CdZnS2 (space group R3m); DFT-PBEsol; second-order elastic constant C33 123.3 GPa; second-order elastic constant C44 20.60 GPa; Poisson's ratio from the Hill-averaged bulk and shear moduli 0.344; longitudinal acoustic velocity (polycrystalline average) 4.664 km s⁻¹; transverse elastic wave velocity in the polycrystal 2.277 km s⁻¹; elastic-constant Debye temperature TD 272.1 K
ordered TiS1.5Se0.5 (space group #156); PBE+D3(BJ); second-order elastic constant C33 53.35 GPa; second-order elastic constant C44 20.30 GPa; Poisson's ratio from the Hill-averaged bulk and shear moduli 0.197
LiNbO3-type MgSiO3; DFT-PBEsol; second-order elastic constant C33 380.6 GPa; second-order elastic constant C44 139.6 GPa; Poisson's ratio from the Hill-averaged bulk and shear moduli 0.236; longitudinal acoustic velocity (polycrystalline average) 10.40 km s⁻¹; transverse elastic wave velocity in the polycrystal 6.108 km s⁻¹; elastic-constant Debye temperature TD 990.9 K [measured: MgSiO3 (Pbca): Poisson's ratio 0.215 (295 K, Voigt-Reuss-Hill average of measured elastic constants); MgSiO3 (perovskite, Pnma): longitudinal speed of sound 10.94 km/s (298 K, isotropic average), transverse speed of sound 6.69 km/s (298 K); MgSiO3 (phase not stated): Debye temperature 710 K]
InSc2Y3P6 (space group #156); DFT-PBEsol; second-order elastic constant C33 152.8 GPa; second-order elastic constant C44 50.43 GPa; Poisson's ratio from the Hill-averaged bulk and shear moduli 0.273; longitudinal acoustic velocity (polycrystalline average) 6.024 km s⁻¹; transverse elastic wave velocity in the polycrystal 3.364 km s⁻¹; elastic-constant Debye temperature TD 407.8 K